- AlB2-type zirconium diboride: r2SCAN bulk modulus K 243 GPa; vs lab value: bulk modulus = 240.1 GPa (single crystal, 300 K, rectangular parallelepiped resonance)
- monoclinic Zr₂HfSnTe₈ (P2/m): MACE-MPA-0 (machine-learned potential) atomic volume 35.0 Å3/atom
- monoclinic ordered In₀.₂₅Ga₀.₇₅N (Pm), uniaxial strain ∥ [010]: +2%: PBE (remark: without LO-TO splitting) highest-frequency Γ mode without LO–TO splitting 651 cm^-1
- tetragonal HfGeO₄ (hafnium germanate) (P4̄m2): PBE (remark: doubtful) directionally averaged hole effective mass (harmonic mean) 1.665 m_e
- trigonal Pb₂ZnSe₃ (P3̄m1): PET-MAD-S 1.6 (machine-learned potential) min. optical phonon freq. at Γ (imag. as negative) -28.08 cm^-1
- tetragonal CdSnSeTe (P4/mmm): PBEsol (remark: doubtful: it includes the strain energy of another functional's geometry) formation energy -0.34 eV per atom
- zinc-blende indium nitride, uniaxial strain ∥ [110]: +3%: GFN1-xTB (tight binding) min. optical phonon freq. at Γ (imag. as negative) 414.5 cm^-1
- Sr2HfTiO6 (P4/mmm): r2SCAN density 6.376 g/cm3, nearest-neighbor distance averaged over all atoms 2.138 angstrom, cell length a 4.027 angstrom, unit-cell parameter c 7.991 angstrom, average distance from the Hf site to its 6 nearest neighbors 2.034 angstrom
- MoReS₄, sheet, biaxial in-plane strain ε = +0.8%: LDA work function Φ 4.70 eV
- tetragonal Cs₂CuAsBr₆ (P4/mmm): PET-OMAD-S (machine-learned potential) atomic volume 29.7 Å3/atom
- hexagonal Lu₈Te (P6̄2m): r2SCAN cell length a 8.949 angstrom, unit-cell parameter c 3.690 angstrom, density 9.911 g/cm3, nearest-neighbor distance averaged over all atoms 3.208 angstrom, distance from tellurium to the closest atom in its first coordination shell 3.091 angstrom, maximum first-shell Te–neighbour separation r_max 3.690 angstrom; vs lab value: a = 9, c = 3.687 Å (diffraction)
- cubic Au₂Ge (Fd3̄m): HSEsol computed band gap Eg 0.00 eV
- orthorhombic CrSBr (chromium sulfide bromide) (Pmmn): vdW-DF-C09 magnetic moment 1.00 μ_B/atom; vs lab value: saturation moment per atom = 0.9167 μB (orthorhombic layered van der Waals, single crystal, in a saturating field, magnetization)
- tetragonal NaMnBi (P4/nmm), +1.5% equibiaxial strain in (110), other strain components zero: r2SCAN computed smallest valence-to-conduction band gap at the same k-point 0.811 eV
- KEuFe4As4 (P4/mmm): PBE+U atomic volume 19.6 Å3/atom
- orthorhombic ordered W₀.₂₅Mo₀.₇₅S₂ (Imm2): LDA min. optical phonon freq. at Γ (imag. as negative) 35.98 cm^-1
- α-NaOH (Cmcm), +4.5% biaxial strain in the (001) plane, other dimensions held: r2SCAN directionally averaged hole effective mass (harmonic mean) 1.536 m_e, energy difference ΔE with respect to the unstrained lattice 7.431 meV atom⁻¹, mean biaxial stress (tension positive) 2.599 GPa
- trigonal Ga₃P₂As (P3m1): PET-OMat-S (machine-learned potential) arithmetic mean of the Voigt and Reuss shear moduli 45.34 GPa, aggregate Young's modulus Y (VRH) 111.7 GPa, elastic stiffness constant C11 136.9 GPa, elastic stiffness constant C12 40.31 GPa, elastic stiffness constant C13 30.89 GPa, elastic stiffness constant C33 148.0 GPa
- hexagonal MoCrS₄ (P6̄m2), (0001) biaxial strain, ε = -1.2%: PBE+D3(BJ) (remark: without LO-TO splitting) highest-frequency Γ mode without LO–TO splitting 506 cm^-1
- Sc2Bi2AsCl (P3m1): r2SCAN+rVV10 atomic volume 26.3 Å3/atom
- hexagonal GST-147 (P3̄m1), (0001) biaxial strain, ε = -1%: rVV10 cell length a 4.334 angstrom, unit-cell parameter c 24.20 angstrom, density 6.128 g/cm3, nearest-neighbor distance averaged over all atoms 3.062 angstrom, distance from antimony to the closest atom in its first coordination shell 3.046 angstrom, maximum first-shell Sb–neighbour separation r_max 3.240 angstrom; vs lab value: unstrained GeSb4Te7 (hexagonal, P-3m1): a = 4.21, c = 23.65 Å; unstrained GeSb4Te7 (trigonal, P-3m1): density = 6.503 g/cm³ (calculated from lattice parameters)
- Sb (I41/amd): LDA DOS within ~0.2 eV of EF 0.525 states/eV per atom, mean Fermi velocity ⟨vF⟩ 13.80 10⁵ m/s
- CsSnIBr₂ perovskite (P4/mmm), uniaxial strain ∥ [110]: +2%: PBEsol energy difference ΔE with respect to the unstrained lattice 1.009 meV atom⁻¹, σ (uniaxial, tension positive) 0.409 GPa
- rhombohedral LuMnNi₄In₂ (R3̄m), (0001) biaxial strain, ε = -0.8%: PET-OMat-S (machine-learned potential) energy difference ΔE with respect to the unstrained lattice 1.293 meV atom⁻¹, mean biaxial stress (tension positive) -1.718 GPa
- PbSnC2 (P-4m2): PET-OMAD-S (machine-learned potential) min. optical phonon freq. at Γ (imag. as negative) 103.8 cm^-1
- ReSSe (R3m): rev-vdW-DF2 atomic volume 18.7 Å3/atom
- trigonal Al₃AsSb₂ (P3m1): r2SCAN+rVV10 electron effective mass 0.14 m_e
- C15 SrPd₂, at the lattice parameters of SrRh₂: PBEsol min. optical phonon freq. at Γ (imag. as negative) 84.60 cm^-1
- monoclinic ordered Ga₁.₅Al₀.₅O₃ (Cm), (001) biaxial strain, ε = +3%: PBE electron effective mass 0.25 m_e
- monoclinic In₂SbAsSeTe₅ (Pm), (001) biaxial strain, ε = +2%: PBE+D3(BJ) atomic volume 29.0 Å3/atom
- Re2WMoO12 (P4mm), +1.6% biaxial strain in the (001) plane: PBEsol atomic volume 13.7 Å3/atom
- RuCoNi2Al5 (Pmm2), at 8 GPa: PBEsol (remark: doubtful) maximum local spin moment 0.759 μB